Computed values

Measurements on Ni12BaB6 (R-3m) find a volume of 10.65 Å³/atom (diffraction). r2SCAN meta-GGA gives Ni12BaB6 (R-3m, #166) a volume of 10.4 Å³/atom.

In experiments on BiOCl (tetragonal, P4/nmm), the formation enthalpy is -366.9 kJ/mol (298 K). r2SCAN+rVV10 gives BiOCl (P4/ncc, #130) an energy of formation of -1.47 eV/atom.

r2SCAN meta-GGA predicts that RhRu (P-6m2, #187) has an energy of formation of 0.03 eV/atom.

r2SCAN meta-GGA predicts that CoFeLaB2 (I-4m2, #119) has a net moment of 0.00 μB/atom.